DFT results

According to SCAN, WMo4As4P (Cm) (+1.6% biaxial strain in the (001) plane) has a density of states within about 0.2 eV of the Fermi energy of 0.391 states/eV per atom. According to revPBE, HfZrNi6 (P-6m2) has a density of states within about 0.2 eV of the Fermi energy of 0.262 states/eV per atom. According to PBE, W2CuAl5 (P4/mmm) (-0.8% biaxial strain in the (110) plane) (remark: doubtful) has a density of states within about 0.2 eV of the Fermi energy of 0.120 states/eV per atom and an average in-plane stress (tensile positive) of -3.228 GPa. At the MS2 level, an isolated sheet of TaMoTe4 shows a density of states within about 0.2 eV of the Fermi energy of 0.670 states/eV per atom. At the PBE level, Cu5Co3 (P-6m2) (at 4 GPa) shows a density of states within about 0.2 eV of the Fermi energy of 1.128 states/eV per atom, a near-EF spin polarization of -72.50 % and a largest atomic spin magnetic moment of 1.626 Bohr magnetons. At the PBEsol level, Rh2NiCu (Cm) shows a density of states within about 0.2 eV of the Fermi energy of 1.527 states/eV per atom and an average electron speed at the Fermi level of 1.982 10⁵ m/s. According to PBEsol, PtIr3Ge2Si2 (Amm2) has a density of states within about 0.2 eV of the Fermi energy of 0.508 states/eV per atom. According to AM05, rock-salt VC has a density of states within about 0.2 eV of the Fermi energy of 0.536 states/eV per atom, an average electron speed at the Fermi level of 4.893 10⁵ m/s, a G_Hill of 228.3 GPa, a VRH-averaged elastic modulus E of 555.0 GPa, a single-crystal elastic constant C11 of 702.1 GPa and a single-crystal elastic constant C12 of 136.7 GPa. In the lab, it shows a shear modulus of 163 GPa (polycrystal, 298 K) and a Young's modulus of 430 GPa (cubic). At the GFN1-xTB (tight binding) level, Ge2C3 (R3m) shows a density of states within about 0.2 eV of the Fermi energy of 0.183 states/eV per atom. According to PBE, B2 FeAl (+2.4% biaxial strain in the (001) plane, other dimensions held) has a density of states within about 0.2 eV of the Fermi energy of 1.189 states/eV per atom, an average electron speed at the Fermi level of 2.841 10⁵ m/s, a near-EF spin polarization of -77.34 %, a largest atomic spin magnetic moment of 0.776 Bohr magnetons, a strain energy of 15.74 meV atom⁻¹ and an average in-plane stress (tensile positive) of 8.325 GPa. When unstrained FeAl (Pm-3m) is measured, the ordered moment is 0 μB (for Fe). At the PW91 level, RuNiAg2 (R3m) shows a density of states within about 0.2 eV of the Fermi energy of 1.046 states/eV per atom and an average electron speed at the Fermi level of 3.237 10⁵ m/s. According to LDA, SnSi3CGe3 (Pmm2) (-2.4% biaxial strain in the (001) plane) has a density of states within about 0.2 eV of the Fermi energy of 0.144 states/eV per atom. According to rev-vdW-DF2, Tl2SbBi (P-4m2) has a density of states within about 0.2 eV of the Fermi energy of 0.224 states/eV per atom and an average electron speed at the Fermi level of 5.588 10⁵ m/s. According to PBE+U, Fe2BiAsO6 (R3) (no spin) has a density of states within about 0.2 eV of the Fermi energy of 0.461 states/eV per atom. At the TPSS level, Cu2IrAg (C2/m) shows a density of states within about 0.2 eV of the Fermi energy of 0.658 states/eV per atom and an average electron speed at the Fermi level of 4.019 10⁵ m/s. At the vdW-DF-C09 level, InScAsI (P-6m2) (at 1 GPa) shows a density of states within about 0.2 eV of the Fermi energy of 0.519 states/eV per atom. According to PBEsol, MoCoSi (F-43m) (-3% biaxial strain in the (001) plane, other dimensions held) has a density of states within about 0.2 eV of the Fermi energy of 1.357 states/eV per atom, an average electron speed at the Fermi level of 1.995 10⁵ m/s, a near-EF spin polarization of 12.94 %, a largest atomic spin magnetic moment of 0.151 Bohr magnetons, a strain energy of 43.82 meV atom⁻¹ and an average in-plane stress (tensile positive) of -17.85 GPa. According to LDA, MnFe2Pd3 (P4/mmm) has a density of states within about 0.2 eV of the Fermi energy of 0.732 states/eV per atom, a near-EF spin polarization of -55.16 % and a largest atomic spin magnetic moment of 3.460 Bohr magnetons. According to r2SCAN, Si (Pm-3m) has a density of states within about 0.2 eV of the Fermi energy of 0.403 states/eV per atom and an average electron speed at the Fermi level of 13.75 10⁵ m/s. At the PBEsol level, inverse Heusler Mn2CoGe (+0.5% uniaxial strain along [001]) (remark: doubtful) shows a density of states within about 0.2 eV of the Fermi energy of 0.836 states/eV per atom, an average electron speed at the Fermi level of 1.233 10⁵ m/s, a near-EF spin polarization of 96.94 %, a largest atomic spin magnetic moment of 2.652 Bohr magnetons, a strain energy of 0.086 meV atom⁻¹ and a stress along the uniaxial loading direction (positive for tension) of 0.597 GPa. According to LDA, Li2IrWO6 (R-3) has a density of states within about 0.2 eV of the Fermi energy of 0.551 states/eV per atom, a near-EF spin polarization of -41.19 % and a largest atomic spin magnetic moment of 0.443 Bohr magnetons. At the PBEsol level, La2Mn2I (P-6m2) shows a density of states within about 0.2 eV of the Fermi energy of 1.100 states/eV per atom. According to PBE, InTaSe4 (Cmmm) (on the lattice of BiTaSe4) has a density of states within about 0.2 eV of the Fermi energy of 0.265 states/eV per atom. At the optB88-vdW level, Ni3Zn (Pm-3m) shows a density of states within about 0.2 eV of the Fermi energy of 1.027 states/eV per atom, an average electron speed at the Fermi level of 2.491 10⁵ m/s, a near-EF spin polarization of -41.28 % and a largest atomic spin magnetic moment of 0.428 Bohr magnetons. According to PBEsol+SOC, beta′-AgZn (Pm-3m) has a density of states within about 0.2 eV of the Fermi energy of 0.239 states/eV per atom and an average electron speed at the Fermi level of 14.09 10⁵ m/s. According to PBEsol, PdAu (R-3m) (+1.5% biaxial strain in the (10-10) plane) has a density of states within about 0.2 eV of the Fermi energy of 0.650 states/eV per atom, an average electron speed at the Fermi level of 5.184 10⁵ m/s, a strain energy of 5.062 meV atom⁻¹ and an average in-plane stress (tensile positive) of 3.400 GPa. At the PBE level, NbFeCoSi (F-43m) (+1.5% uniaxial strain along [110]) shows a density of states within about 0.2 eV of the Fermi energy of 0.295 states/eV per atom, an average electron speed at the Fermi level of 2.686 10⁵ m/s, a near-EF spin polarization of 89.82 % and a largest atomic spin magnetic moment of 1.056 Bohr magnetons. At the PBE level, rutile VO2 (P42/mnm) (+1.5% shear strain between [001] and [110]) shows a density of states within about 0.2 eV of the Fermi energy of 0.513 states/eV per atom, a near-EF spin polarization of 96.57 %, a largest atomic spin magnetic moment of 1.051 Bohr magnetons, a strain energy of 0.885 meV atom⁻¹ and a shear stress component of 1.886 GPa. At the PBE level, W2AuAl5 (P4/mmm) (remark: doubtful) shows a density of states within about 0.2 eV of the Fermi energy of 0.206 states/eV per atom. According to vdW-DF-C09, ilmenite TiFeO3 (R-3) (+1% biaxial strain in the (0001) plane) has a density of states within about 0.2 eV of the Fermi energy of 0.451 states/eV per atom, a near-EF spin polarization of -100 % and a largest atomic spin magnetic moment of 3.602 Bohr magnetons. Experiment gives unstrained TiFeO3 (R-3) an ordered moment of 4 μB (for Fe, approximate, neutron diffraction). At the PBE level, MnCoNi6 (C2/m) (+1% biaxial strain in the (001) plane) shows a density of states within about 0.2 eV of the Fermi energy of 1.310 states/eV per atom, a near-EF spin polarization of -65.46 %, a largest atomic spin magnetic moment of 3.296 Bohr magnetons, a strain energy of 1.957 meV atom⁻¹ and an average in-plane stress (tensile positive) of 2.775 GPa. According to TPSS, Sr2Zr2Bi3Cl3 (Amm2) has a density of states within about 0.2 eV of the Fermi energy of 0.288 states/eV per atom.